crystal & space group & system & method & remark & result & lab value \\
\hline
Au$_{6}$Bi$_{3}$SbSn$_{2}$ & Amm2 & -1.6% uniaxial strain parallel to [001] & HSE12 & - & theoretical band gap 0.00 eV & - \\
C4H4I2 & P-1 & - & HSE06+D3 & - & volume 17.6 Å³ per atom & volume 16.56 Å³/atom (90 K, diffraction) \\
Au$_{2}$InSb & P2$_{1}$/m & - & r²SCAN & - & formation energy -0.13 eV per atom & - \\
CmPd$_{3}$ & Pm$\bar{3}$m & -1.5% uniaxial strain parallel to [110] & r²SCAN & - & volume 17.6 Å³ per atom & - \\
AuInO$_{2}$ & R$\bar{3}$m & - & SevenNet-l3i5 (machine-learned potential) & - & formation energy -0.99 eV per atom & - \\
stannite Cu2HgSiTe4 & I-42m & at 4 GPa & HSE06 & - & volume 26.4 Å³ per atom & - \\
Ag3AlGa2S6 & P31c & +2.4% uniaxial strain along [11-20], other dimensions held & r²SCAN & - & mean distance to the nearest neighbour 2.428 Å; shortest distance from Ag to its first shell of neighbours 2.428 Å; longest distance from Ag to its first shell of neighbours 2.836 Å & - \\
AsGeSe & Pnna & +3% uniaxial strain parallel to [100] & r2SCAN+D3(BJ) & - & lattice constant a 5.235 Å; lattice constant b 10.04 Å; lattice constant c 11.76 Å; density 4.869 g/cm³; mean distance to the nearest neighbour 2.395 Å; shortest distance from Se to its first shell of neighbours 2.363 Å & AsGeSe (Pnna): a = 5.062, b = 10.117, c = 11.687 Å (diffraction, on the paper's own axes); unstrained AsGeSe (Pnna): density 5.03 g/cm³ (X-ray density, X-ray diffraction) \\
2H-NiO$_{3}$Sr & - & -3% uniaxial strain parallel to [1$\bar{1}$00] & r²SCAN & doubtful & mean electron effective mass 1.34 electron masses & - \\
C$_{10}$H$_{10}$Cl$_{2}$CdN$_{6}$O$_{2}$ & P$\bar{1}$ & - & rVV10 & doubtful & mean electron effective mass 4.20 electron masses & - \\
Ge$_{2}$LaMnPd & I$\bar{4}$m2 & spiral magnetic structure, 120° turn angle & AM05 & - & net magnetic moment 0.00 μB per atom & - \\
AgBi & P6$_{3}$/mmc & - & GGA-PBEsol & - & mean Fermi velocity 9.034 10⁵ m/s & - \\
Hf4SnS5Se5 & P3m1 & - & r2SCANh & - & theoretical band gap 1.10 eV & - \\
CdCu$_{2}$PbTe$_{4}$ & I$\bar{4}$2m & - & PET-OMat-S (machine-learned potential) & - & volume 31.9 Å³ per atom & - \\
Ba2 Hf1 Nb1 O6 & Fm-3m, no. 225 & - & MS2 & - & density of states within about 0.2 eV of the Fermi level 0.231 states/eV per atom & - \\
Cu$_{4}$GeTe$_{5}$ & R$\bar{3}$m & cell parameters taken from Sn$_{4}$GeTe$_{5}$ & r2SCAN+rVV10 & - & theoretical band gap 0.00 eV & - \\